DFT (PBE) predicts that trigonal cesium antimony chloride [No. 150] has a volume of 36 Å³ per atom. As measured, it has a volume of 33.68 Å³/atom (diffraction). DFT (PBE) gives trigonal lanthanum lutetium oxide [No. 156] (uniaxial [0001] strain of -1.6%) a static dielectric constant of 23. As measured, unstrained LaLuO3 (perovskite, Pnma) has a static permittivity of 22 (single crystal). PET-OMat-S (machine-learned potential) gives tetragonal manganese dioxide [No. 102] a volume of 10 Å³ per atom. As measured, MnO2 (P42/mnm) has a volume of 9.24 Å³/atom (diffraction). SevenNet-0 (machine-learned potential) predicts that orthorhombic C3Si7 [No. 44] has a lowest optical phonon at the zone centre (negative if imaginary) of 117.7 cm⁻¹. PET-OMat-S (machine-learned potential) predicts that tetragonal PbTiO3 [P4mm] (-3% biaxial strain in the (001) plane) (remark: doubtful: it relaxed to a cell whose proportions differ from the given one's by over 8%) has a volume of 14 Å³ per atom. In the lab, unstrained PbTiO3 (P4mm) shows a volume of 12.68 Å³/atom (298 K, diffraction). DFT (PBEsol) gives NbAs [I41md] (+2% biaxial strain in the (001) plane) a volume of 17 Å³ per atom. Measurements on unstrained NbAs (I41md) find a volume of 17.39 Å³/atom (diffraction). DFT (PBE) predicts that B2 NiGa has an elastic constant C44 of 80.80 GPa and a Poisson's ratio (Hill average) of 0.373. r2SCAN meta-GGA predicts that cubic In4PN3 [No. 215] has a volume of 18 Å³ per atom. r2SCAN meta-GGA predicts that trigonal ScInGa2O6 [No. 156] (remark: doubtful: it includes the strain energy of another functional's geometry) has a formation energy of -2.3 eV per atom. r2SCAN meta-GGA gives tetragonal Si2CGe [No. 115] a volume of 15 Å³ per atom. DFT (PBEsol) predicts that tetragonal Pb3Zr2Se7 [No. 139] has a volume of 28 Å³ per atom. DFT (PBE) predicts that rhombohedral PbSi5N8 [No. 166] (under biaxial strain of +3% in the (0001) plane) has a calculated smallest direct gap of 0.891 eV. DFT-LDA predicts that SnGe [C2/m] has a density of states within about 0.2 eV of the Fermi level of 0.433 states/eV per atom. PET-MAD-S 1.6 (machine-learned potential) predicts that monoclinic HfSi5N8 [No. 6] has a volume of 11 Å³ per atom. PW91 predicts that rock-salt silver bromide (under biaxial strain of +1% in the (111) plane) has an energy relative to the unstrained cell of 0.518 meV/atom and a mean in-plane stress, positive in tension of 0.362 GPa. DFT (PBEsol) gives wurtzite gallium nitride a volume of 11 Å³ per atom. In the lab, GaN (P63mc) shows a volume of 11.52 Å³/atom (diffraction).